Computed values

## tetragonal Pd2OF2 [I41/amd, no. 141]
r²SCAN results
effective mass of electrons: 3.00 m_e

## monoclinic Sc6In3Ga [P21/m, no. 11]
r²SCAN results
scandium 3d occupation number per atom: 1.9
occupied Sc 3d band center relative to the Fermi level: -1.32 eV
indium 5s occupation number per atom: 1.2
occupied In 5s band center relative to the Fermi level: -5.92 eV
indium 5p occupation number per atom: 2.6
occupied In 5p band center relative to the Fermi level: -2.23 eV

## monoclinic Y4Ni2InSi4 [C2/m, no. 12]
r²SCAN results
elastic stiffness C44: 78.5 GPa
elastic stiffness C55: 55.6 GPa
elastic stiffness C66: 84.1 GPa
elastic stiffness C15: -15.8 GPa
elastic stiffness C25: 6.3 GPa
elastic stiffness C35: 5.2 GPa

## tetragonal LiZnNiF6 [P42nm, no. 102]
r²SCAN+U results
electron density-of-states effective mass: 2.1 m_e
electron effective density of states (Nc) at 300 K: 7.8e+19 cm⁻³
energy offset of the next same-spin conduction band: 0.00 eV
E_CBM(opposite spin) − E_CBM: 1.74 eV
effective mass of a hole (m*_h): 3.9 m_e
hole DOS mass m_dh: 9.8 m_e

## stannite CuZn2InS4 [I-42m, no. 121]
HSE06 results
theoretical band-gap energy: 2.05 eV

## cubic Rb3Mn4F12 [Im-3m, no. 229]
r²SCAN+U results
unscreened Drude plasma energy: 1.80 eV
position of the lowest plasmon resonance: 1.33 eV
width of the transparent region above the plasmon frequency: 6.77 eV
opaque-surface solar absorptance α_sol: 78 %
VLT (10 nm film): 99 %
interband ε_2 averaged over 800–2500 nm: 0.52

## orthorhombic La2CoO4
r²SCAN+U results
average volume per atom: 13.9 Å³/atom
observed: volume 13.50 Å³/atom (diffraction)

## PdAu4 [C2/m]
r²SCAN results
real part ε_1 of the complex permittivity for 633 nm light: -7.9
imaginary part of the dielectric constant at a wavelength of 633 nm: 14

## tetragonal Sr2PdGa3Ge4 [P-4m2, no. 115]
r²SCAN results
plasma frequency ω_p: 4.42 eV
√⟨v_F²⟩: 7.21 ×10⁵ m/s
ρ_0λ product: 21.8 ×10⁻¹⁶ Ω m²
plasma frequency along the direction where it is lowest: 1.21 eV
maximum Drude plasma frequency: 5.35 eV
ρλ product along the best axis: 15.3 ×10⁻¹⁶ Ω m²

## tetragonal Ba2MgAl3Sn4 [P-4m2, no. 115]
r²SCAN results
volume-specific absorption cross-section σ_abs/V of a small sphere in H₂O (400–700 nm): 11 μm²/μm³
volume-specific absorption cross-section σ_abs/V of a small sphere in H₂O (700–1350 nm): 5.7 μm²/μm³

## tetragonal La5SbTe4 [I4/mmm, no. 139]
r²SCAN+rVV10 results
real part ε_1 of the complex permittivity for 633 nm light: 2.9
imaginary part of the dielectric constant at a wavelength of 633 nm: 4.6

## monoclinic Rb2PuZrTe4 [P2/m, no. 10]
HSE06 results
theoretical single-spin-channel band gap: 1.84 eV

## orthorhombic SrFe2Al3 [Cmcm, no. 63]
r²SCAN results
E_f: -0.21 eV/atom

## Ag2Nb4O11 [R-3c]
r²SCAN results
remark: elastically unstable
theoretical density: 6.15 g cm⁻³

## tetragonal LiCeTiO4 [P4/nmm, no. 129]
r²SCAN+U results
electron density-of-states effective mass: 2.2 m_e
electron effective density of states (Nc) at 300 K: 8.5e+19 cm⁻³
energy offset of the next same-spin conduction band: 0.00 eV
E_CBM(opposite spin) − E_CBM: 0.02 eV
effective mass of a hole (m*_h): 4.0 m_e
hole DOS mass m_dh: 2.9 m_e

## tetragonal CaNi4SbAs2 [P4/mmm, no. 123]
r²SCAN results
volume-specific absorption cross-section σ_abs/V of a small sphere in H₂O (400–700 nm): 22 μm²/μm³
volume-specific absorption cross-section σ_abs/V of a small sphere in H₂O (700–1350 nm): 8.5 μm²/μm³